{"formula": "orthorhombic C2 Cr2 V1", "sg": "Cmcm", "xc": "r2SCAN", "volume [Å³ per atom]": 9.6, "measured": "volume = 9.27 Å³/atom (diffraction)"}
{"formula": "orthorhombic Cu3 La2 O6", "sg": "Cmmm", "xc": "r²SCAN+U+rVV10", "shear modulus [GPa]": 60, "Young's modulus [GPa]": 157}
{"formula": "rhombohedral Ba10 Ge2 O11", "sg": "R-3m", "xc": "r²SCAN+rVV10", "formation energy [eV per atom]": -2.60}
{"formula": "tetragonal Au2 Fe2 Rh1", "sg": "I4/mmm", "xc": "r2SCAN", "volume [Å³ per atom]": 15.0}